Computed values

## PbCaS2 (R-3m, no. 166)
PBEsol+D3 results
remark: without LO-TO splitting
highest Γ-point phonon frequency: 257 1/cm

## TiReSSe3 (P3m1, no. 156)
rVV10 results
remark: without LO-TO splitting
highest Γ-point phonon frequency: 358 1/cm

## Zr2AuCu (I4/mmm, no. 139)
PET-OMat-S (machine-learned potential) results
remark: doubtful: it relaxed to a cell whose proportions differ from the given one's by over 8%; without LO-TO splitting
highest Γ-point phonon frequency: 198 1/cm

## CsLaTe2 (R3m, no. 160)
r2SCAN meta-GGA results
remark: without LO-TO splitting
highest Γ-point phonon frequency: 141 1/cm

## Ni2CuZn4 (I4/mmm)
SevenNet-l3i5 (machine-learned potential) results
remark: without LO-TO splitting
highest Γ-point phonon frequency: 273 1/cm

## Ti2VMoC4 (P2/m, no. 10)
PET-MAD-S 1.6 (machine-learned potential) results
remark: without LO-TO splitting
highest Γ-point phonon frequency: 711 1/cm

## BSe (boron monoselenide) (P-3m1, no. 164)
r²SCAN+D3(BJ) results
remark: without LO-TO splitting
highest Γ-point phonon frequency: 1044 1/cm

## SrMg2TeO6 (R-3, no. 148), pressurized to 10 GPa
DFT (PBEsol) results
remark: without LO-TO splitting
highest Γ-point phonon frequency: 781 1/cm

## ZrGeO4 (zirconium orthogermanate) (I4_1/a, no. 88), pressurized to 15 GPa
PET-OMAD-S (machine-learned potential) results
remark: without LO-TO splitting
highest Γ-point phonon frequency: 819 1/cm
measured: ZrGeO4 (I41/a) at ambient pressure: highest zone-centre phonon 802 cm⁻¹ (powder, Raman spectroscopy)

## Cu2TeBr6 (R-3, no. 148)
HSE06+D3 results
remark: without LO-TO splitting
highest Γ-point phonon frequency: 192 1/cm

## BaCa4Cd (P4/mmm), +1.5% biaxial strain in the (001) plane
HSEsol results
remark: without LO-TO splitting
highest Γ-point phonon frequency: 171 1/cm

## TaMoCo2 (Cmmm, no. 65)
DFT (PBEsol) results
remark: without LO-TO splitting
highest Γ-point phonon frequency: 263 1/cm

## Pd3Cu2Ge (Cmmm), -3% uniaxial strain along [010], other dimensions held
HSE06 hybrid DFT results
remark: without LO-TO splitting
highest Γ-point phonon frequency: 229 1/cm

## AuCd-type NbPt, uniaxial ε_[001] = +1.6%, ε_⊥ = 0
SG4 results
remark: without LO-TO splitting
highest Γ-point phonon frequency: 210 1/cm

## La2NiCuGe2 (P-6m2)
HSE06 hybrid DFT results
remark: without LO-TO splitting
highest Γ-point phonon frequency: 213 1/cm

## MgBeSe2 (Cm, no. 8)
r2SCAN meta-GGA results
remark: without LO-TO splitting
highest Γ-point phonon frequency: 501 1/cm

## TaNbCu3Al3 (P4mm, no. 99), (001) biaxial strain, ε = -3%
r2SCAN meta-GGA results
remark: without LO-TO splitting
highest Γ-point phonon frequency: 395 1/cm

## Cr7Ge (Pm-3, no. 200), (001) biaxial strain, ε = -0.5%
PET-OMat-S (machine-learned potential) results
remark: without LO-TO splitting
highest Γ-point phonon frequency: 318 1/cm

## Sn3As2SeS5 (P1), +1% biaxial strain in the (010) plane
DFT (PBEsol) results
remark: without LO-TO splitting
highest Γ-point phonon frequency: 345 1/cm

## Mg2Sc2Cu (I4/mmm, no. 139)
SevenNet-0 (machine-learned potential) results
remark: without LO-TO splitting
highest Γ-point phonon frequency: 209 1/cm

## YGe2 (I4/mmm, no. 139)
r2SCAN meta-GGA results
remark: without LO-TO splitting
highest Γ-point phonon frequency: 299 1/cm

## TaVCN (P-3m1, no. 164)
DFT (PBEsol) results
remark: without LO-TO splitting
highest Γ-point phonon frequency: 679 1/cm

## Ba2SrAs2 (P-3m1), -1.5% biaxial strain in the (0001) plane
DFT (PBEsol) results
remark: without LO-TO splitting
highest Γ-point phonon frequency: 151 1/cm

## Cd2Zn2SSe3 (P3m1, no. 156)
MACE-MPA-0 (machine-learned potential) results
remark: without LO-TO splitting
highest Γ-point phonon frequency: 284 1/cm